When MgCO3 (R-3c) is measured, the volume is 9.30 Å³/atom (diffraction). Within optB88-vdW, magnesite (MgCO$_{3}$) (R$\bar{3}$c) is found to have an atomic volume of 9.5 A^3/atom.
Ba2TiZrO6 (P4/mmm) (+2% uniaxial strain along [100]) was studied in DFT (PBEsol), where its atomic volume equals 13.7 A^3/atom.
Within r2SCAN meta-GGA, Cs$_{2}$CuPBr$_{6}$ (P4/mmm) is found to have an atomic volume of 30.0 A^3/atom.
HfNbC$_{2}$ (P4/mmm) was studied in AM05, where its atomic volume equals 11.5 A^3/atom.
As measured, Si3N4 (P63/m) has a volume of 10.42 Å³/atom (diffraction). Within DFT (PBE), willemite-II Si$_{3}$N$_{4}$ is found to have an atomic volume of 9.8 A^3/atom.
Within DFT (PBE), ZrNbN$_{2}$ (P4/mmm) (+1.2% (001) biaxial strain) is found to have an atomic volume of 11.7 A^3/atom.
Within PBE+D3(BJ), Bi$_{3}$SbSeTe$_{5}$ (Cm) (+2% (100) biaxial strain) is found to have an atomic volume of 32.8 A^3/atom.
Within DFT-LDA, TaWMoP3 (P-6) is found to have an atomic volume of 14.4 A^3/atom.
Zn2SeTe (P3m1) (+2% uniaxial strain along [0001]) was studied in DFT (PBE), where its atomic volume equals 26.9 A^3/atom.
Experiment gives AgO (C2/c) a volume of 13.33 Å³/atom (diffraction). Within r2SCAN meta-GGA, AgO (P4$_{2}$/mmc) is found to have an atomic volume of 14.5 A^3/atom.
Ca$_{2}$BiCl (P3m1) was studied in PET-MAD-S 1.6 (machine-learned potential), where its atomic volume equals 35.0 A^3/atom.
Within DFT (PBEsol), CrFe$_{2}$Co$_{2}$Ni$_{7}$ (P$\bar{4}$m2) is found to have an atomic volume of 10.6 A^3/atom.